{"formula": "In3GaAs2Sb2", "sg": "Pm", "xc": "OFR2", "optical reflectance for 589 nm light [%]": 41.94, "refractive index n (λ = 589 nm)": 4.397, "absorption index k at 589 nm": 1.079, "refractive index n (λ = 193 nm)": 0.861, "absorption index k at 193 nm": 2.206}
{"formula": "magnesium silver aluminum telluride Mg2AgAlTe4", "sg": "I-42m", "case": "-1% biaxial strain in the (100) plane", "xc": "r2SCAN meta-GGA", "conduction-band effective mass [m_0]": 0.18}
{"formula": "LuYSi2O7", "sg": "C2", "case": "on the lattice of YLuGe2O7", "xc": "DFT (PBEsol)", "m_h* (harmonic average over directions) [m_0]": 3.029}
{"formula": "C5N4", "sg": "R3c", "xc": "PET-MAD-S 1.6+D3(BJ) (machine-learned potential)", "volume per atom [Å^3/atom]": 16}
{"formula": "Ta-Co-Al compound Ta2Co2Al", "sg": "P4/mbm", "xc": "WC", "density of states within about 0.2 eV of the Fermi energy [states/eV per atom]": 0.624}
{"formula": "SrLa2Ag3Au3", "sg": "P-62m", "xc": "PET-OMat-S (machine-learned potential)", "remark": "without LO-TO splitting", "maximum zone-center phonon frequency (no LO-TO splitting) [1/cm]": 153}
{"formula": "calcium iron silicide CaFeSi2", "sg": "Cmcm", "xc": "PBEsol+DMFT", "largest paramagnetic-state d-shell local moment at long times [μ_B]": 0.770, "maximum instantaneous local moment of a d shell [μ_B]": 1.819, "quasi-particle mass in units of the bare band mass": 1.749}
{"formula": "alpha-AgGaO2", "sg": "R-3m", "xc": "DFT (PBEsol)", "bulk modulus B [GPa]": 156, "measured": "bulk modulus 169 GPa (3-layer polytype, powder, synchrotron XRD to 9.7 GPa)"}
{"formula": "gold copper phosphide AuCu5P", "sg": "P4/mmm", "xc": "PET-OMat-S (machine-learned potential)", "elastic modulus C44 [GPa]": 33.54, "Poisson's ratio (Voigt–Reuss–Hill average)": 0.383, "v_L (polycrystal) [km s⁻¹]": 4.203, "v_t (polycrystal) [km s⁻¹]": 1.829, "Debye temperature derived from elastic moduli [K]": 257.8}
{"formula": "europium magnesium germanide EuMg2Ge2", "sg": "I4/mmm", "xc": "LDA+U+SOC", "calculated bandgap energy [eV]": 0.0}
{"formula": "Ca3Ga4Si2", "sg": "C2/m", "case": "+1% uniaxial strain along [100]", "xc": "DFT (PBEsol)", "density of states within about 0.2 eV of the Fermi energy [states/eV per atom]": 0.302, "elastic strain energy [meV/atom]": 0.441, "uniaxial stress (tension positive) [GPa]": 0.811}
{"formula": "Zr2S3Se", "sg": "Fmm2", "case": "at 16 GPa", "xc": "GFN1-xTB (tight binding)", "density of states within about 0.2 eV of the Fermi energy [states/eV per atom]": 0.957}
{"formula": "barium copper oxide BaCu2O2", "sg": "I41/amd", "case": "+3% uniaxial strain along [001], other dimensions held", "xc": "B3PW91", "calculated bandgap energy [eV]": 3.3}
{"formula": "barium copper silicide BaCu2Si", "sg": "R3m", "xc": "DFT (PBEsol)", "density of states within about 0.2 eV of the Fermi energy [states/eV per atom]": 0.488, "mean magnitude of the group velocity on the Fermi surface [10⁵ m/s]": 4.730}
{"formula": "magnesium cadmium sulfide Mg2Cd5S7", "sg": "R3m", "xc": "mTASK", "calculated minimum direct energy gap [eV]": 3.354}
{"formula": "strontium calcium oxide SrCaO2", "sg": "R-3m", "case": "+1% biaxial strain in the (0001) plane", "xc": "r2SCAN meta-GGA", "volume per atom [Å^3/atom]": 16}
{"formula": "hafnium tin selenide HfSnSe4", "sg": "P-3m1", "case": "+2% biaxial strain in the (0001) plane", "xc": "r²SCAN+rVV10", "calculated minimum direct energy gap [eV]": 1.393}
{"formula": "molybdenum niobium tin sulfide Mo2NbSnS8", "sg": "Amm2", "xc": "r²SCAN+D3(BJ)", "density of states within about 0.4 eV of the Fermi energy [states/eV per atom]": 0.396}
{"formula": "ZnLi2GeS4", "sg": "Pmn21", "xc": "HSE06 hybrid DFT", "volume per atom [Å^3/atom]": 20, "measured": "ZnLi2GeS4 (Pc): volume 19.84 Å³/atom (296 K, diffraction)"}
{"formula": "CaIrO3", "sg": "P6322", "case": "+1% biaxial strain in the (0001) plane", "xc": "HSE06 hybrid DFT", "volume per atom [Å^3/atom]": 14, "measured": "unstrained CaIrO3 (Cmcm): volume 11.30 Å³/atom (100 K, diffraction)"}
{"formula": "GeSi6C3", "sg": "R3m", "case": "at 1.5 GPa", "xc": "r²SCAN+rVV10", "calculated bandgap energy [eV]": 0.0}
{"formula": "tungsten tin sulfide WSnS4", "sg": "Pmmn", "xc": "r²SCAN-L", "remark": "doubtful: it includes the strain energy of another functional's geometry", "formation energy per atom [eV/atom]": -0.4}
{"formula": "copper gallium aluminum sulfide Cu2GaAlS4", "sg": "Ama2", "xc": "WC", "remark": "doubtful: the gap is so narrow that the bands may be crossed or inverted", "calculated bandgap energy [eV]": 0.1}
{"formula": "SrClI", "sg": "C2/m", "case": "on the lattice of CaClI", "xc": "HSE06+D3(BJ)", "calculated bandgap energy [eV]": 5.0}